Computed values

With SevenNet-l3i5 (machine-learned potential), we obtain for UOS (space group P4/nmm) an average volume per atom of 16.2 Å3/atom. As measured, UOS (P4/nmm) has a volume of 16.43 Å³/atom (100 K, diffraction).
Calculations on Mn2Pd3Cu (space group P4/mmm) with MACE-MPA-0 (machine-learned potential) (remark: not the ground state) yield an average volume per atom of 14.8 Å3/atom.